Calculated properties

According to MACE-MPA-0 (machine-learned potential), WCo4NiSi9 (space group R3m) (-3.6% uniaxial strain along [1-100], other dimensions held) has an E_strained − E_unstrained of 16.30 meV per atom and a uniaxial stress (tension positive) of -11.01 GPa.
At the r²SCAN level, WMoRuCo5 (space group C2) (-0.8% uniaxial strain along [010]) shows a mean density of states in a window of roughly ±0.4 eV centred on E_F of 0.836 states/eV per atom, an E_strained − E_unstrained of 1.000 meV per atom and a uniaxial stress (tension positive) of -3.443 GPa.
At the HSE level, RhPt6Ag3 (space group P3m1) (remark: doubtful) shows a formation enthalpy of -0.02 eV/atom.
According to r²SCAN, BaAgIn6 (space group P4/mmm) has a formation enthalpy of -0.35 eV/atom.
According to MACE-MPA-0 (machine-learned potential), Ba2PtAl (space group R3m) has a lowest zone-center optical phonon frequency (negative if imaginary) of 55.37 cm^-1.
At the GGA-PBEsol level, PtTi (space group P213) shows a formation enthalpy of -0.79 eV/atom.
At the SevenNet-0+D3(BJ) (machine-learned potential) level, Hf4O4TeS3 (space group I4mm) (remark: without LO-TO splitting) shows a highest Γ-point phonon frequency of 672 cm^-1.
According to MACE-MPA-0 (machine-learned potential), Sc6RuTe2 (space group P-62m) has a formation enthalpy of -0.74 eV/atom.
At the PET-OMat-S (machine-learned potential) level, VZrCN (space group P4mm) shows a volume of 11.0 Å³ per atom.
According to r²SCAN, Sb4Te3 (space group R-3m) has an elastic stiffness coefficient c44 of 21.45 GPa, a VRH Poisson's ratio of 0.238, a longitudinal sound speed in the polycrystalline material of 2.812 km s⁻¹, a transverse acoustic velocity v_T in polycrystalline form of 1.649 km s⁻¹ and a Debye temperature derived from elastic moduli of 169.4 K.
According to HSE, Ca2CoPt3 (space group C2/m) has a formation enthalpy of -0.89 eV/atom.
According to r2SCAN+D3(BJ), C10H12Cl2AuN4O2 (space group P-1) has a formation enthalpy of -0.19 eV/atom.
According to r²SCAN, YIn3AlN5 (space group R3m) has an effective mass of electrons of 0.13 m0.
According to PET-OMat-S (machine-learned potential), Hf3MnCo2 (space group P-3m1) has a lowest zone-center optical phonon frequency (negative if imaginary) of 75.42 cm^-1.
At the HSE level, BaCoO2 (space group P4/nmm) (remark: not the ground state) shows a calculated energy gap of 0.00 eV.
At the vdW-DF2 level, LiMnIrO6 (space group P-31m) shows a calculated energy gap of 0.00 eV.
At the r2SCAN+D3(BJ) level, Mo2Re2S5TeSe2 (space group Pm) (+1.5% uniaxial strain along [100], other dimensions held) shows an avg. NN distance r_NN of 2.426 Å, a shortest bond length from Mo to its first coordination sphere of 2.385 Å and a longest Mo bond length in the first coordination shell of 2.724 Å.
At the vdW-DF-C09 level, C4H12AgN2O6 (space group C2/c) shows a formation enthalpy of -0.67 eV/atom.
According to r²SCAN, In3GaP4O16 (space group C2) has a volume of 9.5 Å³ per atom.
At the HSEsol level, La4Co4AlGa (space group C2) shows a mean density of states in a window of roughly ±0.2 eV centred on E_F of 0.448 states/eV per atom.
At the PBEsol+DMFT level, Ba2Cu2NiO2Se2 (space group I4/mmm) shows a calculated energy gap of 0.00 eV.
According to r²SCAN, CrPd5Te (space group P4/mmm) has a unit-cell parameter a of 3.977 Å, a length of lattice vector c of 7.484 Å, a ρ of 9.986 g/cc and an avg. NN distance r_NN of 2.710 Å.
At the HSE level, Sr2Ca2SbBiSe (space group I4mm) shows a formation enthalpy of -1.33 eV/atom.
At the GGA-PBEsol level, LaSiNbO6 (space group P-31c) shows a volume of 12.5 Å³ per atom.
According to GFN1-xTB (tight binding), tungstenite (tungsten disulfide) (space group P6_3/mmc) (+3.6% shear strain between [11-20] and [1-100]) (remark: doubtful) has an effective mass of electrons of 0.99 m0.
According to MS-PBEl, PtSbS (space group P2_13) (at 2 GPa) has a R at 589 nm of 39.64 %, an index of refraction at 589 nm of 3.549, an optical constant k at λ = 589 nm of 1.681, an index of refraction at 193 nm of 1.874 and an optical constant k at λ = 193 nm of 2.152.
At the PET-OMat-S (machine-learned potential) level, Ag2Al (space group Pmmn) (-0.5% biaxial strain in the (001) plane) shows a volume of 17.1 Å³ per atom.
According to HSE, Fe2PdNi6 (space group C2/m) has a magnetic moment per atom of 1.27 μB per atom.
According to SG4, Li3AuS2 (space group R32) has a volume of 21.7 Å³ per atom. In experiments on Li3AuS2 (Ibam), the volume is 17.04 Å³/atom (153 K, diffraction).
According to HSE, Sc2Y2GaN5 (space group R-3m) has a calculated direct band gap of 2.128 eV.
According to SevenNet-0 (machine-learned potential), Hf6NO (space group R-3) (at 1.5 GPa) has a volume of 17.3 Å³ per atom.
At the PET-OMAD-S (machine-learned potential) level, hafnium nitride (space group P6_3/mmc) (-1.5% uniaxial strain along [0001]) shows a volume of 11.2 Å³ per atom. Experiment gives unstrained HfN (Fm-3m) a volume of 11.53 Å³/atom (diffraction).